formula & space group & system & functional & remark & result & experiment \\
\hline
Cs$_2$CuF$_6$ & Fm$\bar{3}$m & (001)-plane biaxial strain: -4.5%, cell clamped out of plane & DFT-PBEsol & - & spin polarization near the Fermi level 99.68 %; maximum local spin moment 0.459 Bohr magnetons; mean biaxial stress (tension positive) -2.394 GPa & - \\
InPS$_4$ & I$\bar{4}$ & at 2 GPa & PBEsol+D3(BJ) & - & electron band mass 0.37 m0 & - \\
SnO2 & Pccn & - & CHGNet 0.3.0 (machine-learned potential) & - & volume 18.6 Å³/atom & SnO2 (P42/mnm): volume = 11.92 Å³/atom (diffraction) \\
silver indium ditelluride & I$\bar{4}$2d & - & DFT-r2SCAN & - & volume 34.1 Å³/atom & volume = 33.02 Å³/atom (diffraction) \\
CaF2-type nickel disilicide & - & (001) in-plane biaxial strain of +2% & DFT-PBEsol & - & mass per unit volume 4.789 g cm⁻³; average nearest-neighbour interatomic distance 2.349 angstrom; smallest first-neighbour distance of silicon 2.349 angstrom; first-shell Si bond distance (max.) 2.349 angstrom; perpendicular strain ε$_⊥$ along the (001) normal -2.754 % & unstrained NiSi2 (cubic, Fm-3m): density = 4.83 g/cm³ (298 K) \\
MnNi$_5$O$_8$ & F$\bar{4}$3m & - & PBE+U & - & lattice parameter a 8.335 angstrom & - \\
Nb & Im-3m & at 12 GPa & revTPSS & - & density of states N(E) averaged over approximately E$_F$ ± 0.2 eV 1.407 states/eV per atom; mean Fermi velocity ⟨v$_F$⟩ 5.996 10⁵ m/s; free-carrier plasma energy averaged over all directions 9.842 eV; direction-averaged resistivity scaling figure of merit (ρ$_{0λ}$) 3.702 10⁻¹⁶ Ω m² & Nb (Im-3m) at ambient pressure: plasma energy = 7.21 eV (from infrared Drude fit, optical), product of resistivity and mean free path = 3.72 10⁻¹⁶ Ω m² (the material constant of Mayadas et al.) \\
Lu2GaAlO6 & C2/m & - & DFT-PBEsol & - & ΔE$_f$ -3.08 eV/atom & - \\
WN & P63mc & +3% shear strain between [0001] and [1-100] & PET-OMAD-S (machine-learned potential) & - & E$_{strain}$ 2.902 meV/atom; shear stress τ 3.073 GPa & - \\
B2 MgAg & Pm-3m & - & DFT (LDA) & - & density of states N(E) averaged over approximately E$_F$ ± 0.2 eV 0.287 states/eV per atom; free-carrier plasma energy averaged over all directions 8.411 eV; direction-averaged resistivity scaling figure of merit (ρ$_{0λ}$) 9.296 10⁻¹⁶ Ω m² & - \\
α-anhydrous magnesium chloride & R$\bar{3}$m & at 1 GPa & PBE+D3(BJ) & - & static relative permittivity 5.4 & - \\
barium metatitanate & Amm2 & (010) in-plane biaxial strain of -1.5% & DFT-PBEsol & - & theoretical bandgap energy 2.05 eV & BaTiO3 (P4mm): band gap = 3.3 eV (n-type) \\
CaSrSn2O6 & Pmm2 & - & r2SCAN+rVV10 & - & electron band mass 0.22 m0 & - \\
silicon(IV) oxide & Ima2 & (001) in-plane biaxial strain of +1.5% & PBE0@PBE & - & theoretical minimum direct energy gap 8.386 eV & unstrained SiO2 (P42/mnm): optical gap = 8.75 eV (single crystal, 290 K, optical absorption threshold) \\
SnMoSe4 & P3m1 & - & DFT (LDA) & - & volume 22.4 Å³/atom & - \\
HfNbCSi & R3m & - & DFT-PBE & - & mass per unit volume 8.659 g cm⁻³; average nearest-neighbour interatomic distance 2.355 angstrom; lattice parameter a 3.222 angstrom; unit cell dimension c 19.93 angstrom; average distance from the Hf site to its 3 nearest neighbors 2.255 angstrom & - \\
Y2Re2AlSb & Amm2 & - & SevenNet-l3i5 (machine-learned potential) & - & ΔE$_f$ -0.32 eV/atom & - \\
Mg2SnSiN4 & I-4 & +4.5% biaxial strain in the (001) plane, other dimensions held & DFT-PBEsol & - & average nearest-neighbour interatomic distance 1.934 angstrom; smallest first-neighbour distance of silicon 1.799 angstrom; first-shell Si bond distance (max.) 1.799 angstrom & - \\
Y$_2$In$_3$AlN$_6$ & Cm & lattice parameters set to Y$_2$Sc$_3$AlN$_6$ values & DFT-PBEsol & - & electron band mass 0.12 m0 & - \\
In2SSe2 & P-3m1 & -1% biaxial strain in the (0001) plane & DFT (LDA) & - & theoretical bandgap energy 0.00 eV & - \\
WPt & Pmma & - & revTPSS & - & ΔE$_f$ -0.26 eV/atom & - \\
antifluorite dimagnesium germanide & - & - & AM05 & - & bulk modulus K 52 GPa & bulk modulus = 54.6 GPa (single crystal, from measured single-crystal elastic constants) \\
Si$_3$GeSn$_2$ & Imm2 & [001] axis strained uniaxially by +0.8% & DFT-r2SCAN & doubtful: the average over energy may be far from the value at the Fermi level itself, and can even change the other way & density of states N(E) averaged over approximately E$_F$ ± 0.2 eV 0.036 states/eV per atom & - \\
Cr$_3$TlB$_4$ & Pmmm & - & DFT-r2SCAN & - & density of states N(E) averaged over approximately E$_F$ ± 0.2 eV 0.509 states/eV per atom; spin polarization near the Fermi level 40.91 %; maximum local spin moment 2.623 Bohr magnetons & - \\
HfGeSi$_2$O$_8$ & P3m1 & at 1.5 GPa & DFT-r2SCAN & - & ΔV/V$_0$ -1.184 % & - \\
Mg2Zn2S3Se & P3m1 & +0.8% biaxial strain in the (0001) plane & DFT-PBEsol & - & static relative permittivity 8.3 & - \\
Cu3N & Pm-3m & -3.6% uniaxial strain along [001] & DFT-r2SCAN & - & volume 13.4 Å³/atom & unstrained Cu3N (Pm-3m): volume = 13.87 Å³/atom (diffraction) \\
Ba$_2$SrTi$_3$O$_9$ & Amm2 & - & DFT-PBE & - & electron band mass 0.64 m0 & - \\
WMo$_3$SeTe$_7$ & P3m1 & (0001) in-plane biaxial strain of -1.5% & r2SCAN+rVV10 & - & perpendicular strain ε$_⊥$ along the (0001) normal 0.773 % & - \\
GeSi2 & P3m1 & -1% uniaxial strain along [0001] & PW91 & - & volume 21.3 Å³/atom & - \\
Bi$_3$SbSe$_6$ & - & nanosheet, ε$_{yy}$ = +2%, other strain components zero, y in-plane and ⊥ shortest lattice vector & DFT-PBEsol & - & average nearest-neighbour interatomic distance 2.851 angstrom; thickness between the outermost atoms 6.889 angstrom; smallest first-neighbour distance of selenium 2.740 angstrom; first-shell Se bond distance (max.) 3.094 angstrom & - \\
MgO & Fm-3m & +2.4% biaxial strain in the (111) plane, other dimensions held & GW (G₀W₀@PBE) & - & theoretical minimum direct energy gap 6.216 eV & unstrained MgO (rocksalt, Fm-3m): band gap = 7.5 eV (approximate value) \\